Formula & Space group & Theory & Enthalpy of formation [eV/atom] & experiment \\
\hline
Cs₂RbTiF₆ & P1̄, triclinic & r2SCAN+U & -3.36 & - \\
RbBF$_4$ & Cmcm, No. 63 & r2SCAN meta-GGA & -3.23 & RbBF4 (Pnma): formation enthalpy -1880 kJ/mol (298.15 K, National Bureau of Standards critical evaluation of thermochemical measurements) \\
Ti$_4$InAsN$_2$ & P$\bar{6}$m2, No. 187 & r2SCAN meta-GGA & -1.32 & - \\
Sc$_4$ZrCo & P4/mmm, No. 123 & r2SCAN meta-GGA & -0.08 & - \\